Calculated properties

## ordered Ge0.875Sn0.125 (Cm)
SevenNet-0 (machine-learned potential) results
ΔEf: 0.0 eV atom⁻¹

## Sn4Se3S (Cm)
PET-OMat-S (machine-learned potential) results
volume: 35 Å^3/atom

## SrMgAl4 (P6/mmm), +1% uniaxial strain along [11-20]
rVV10 results
remark: doubtful: the k-mesh, or the interpolation on it, may be too coarse
elastic strain energy: 0.253 meV/atom
uniaxial normal stress (compression negative): 0.456 GPa

## SrMg2H6 (P-31m), -2.25% biaxial strain in the (11-20) plane, other dimensions held
LDA (VWN) results
theoretical Eg (direct): 2.520 eV

## LiSn2I5 (C2), +1% [100] uniaxial strain
DFT-PBEsol results
elastic strain energy: 0.201 meV/atom
uniaxial normal stress (compression negative): 0.169 GPa

## HfTaSi (Ima2)
DFT-PBEsol results
volume: 17 Å^3/atom

## tricopper nitride (P6_322)
DFT-r2SCAN results
remark: without LO-TO splitting
highest Γ-point phonon frequency: 514 cm-1
measured: Cu3N (cubic anti-ReO3, Pm-3m): highest zone-centre phonon = 629.1 cm⁻¹ (film, FTIR reflectivity and transmissivity)

## CuInSnTe3Se (P1)
PET-OMAD-S (machine-learned potential) results
volume: 30 Å^3/atom

## BaSiP2O8 (C2/m), under 3 GPa pressure
DD-r2SCANH results
theoretical Eg (direct): 9.786 eV

## AuAgCl6 (P312)
DFT (LDA) results
remark: without LO-TO splitting
highest Γ-point phonon frequency: 291 cm-1

## Rb2AsOF5 (I4mm), (110) in-plane biaxial strain of +1%
DFT-r2SCAN results
perpendicular strain ε⊥ along the (110) normal: -0.996 %

## Ba4SeS2Te (Pmmm)
DFT-r2SCAN results
remark: without LO-TO splitting
highest Γ-point phonon frequency: 195 cm-1

## Nb3TiC2Sn2 (P3m1)
DFT-PBEsol results
bulk resistivity at room temperature: 22 μΩ cm

## ReAlGe (P4/nmm)
DFT-PBEsol results
C33: 397.5 GPa
C44: 175.8 GPa
Poisson's ratio νH in the Hill approximation: 0.197
longitudinal wave velocity of the polycrystalline aggregate: 6.115 km/s
polycrystalline shear wave velocity: 3.755 km/s
elastic Debye temperature θD: 508.7 K

## V2Al (Cmcm)
HISS results
lowest ω_opt(Γ) (< 0 if imaginary): -152.6 cm-1

## bromargyrite (silver monobromide)
DFT-HSE06 results
volume: 25 Å^3/atom
measured: volume = 24.07 Å³/atom (diffraction)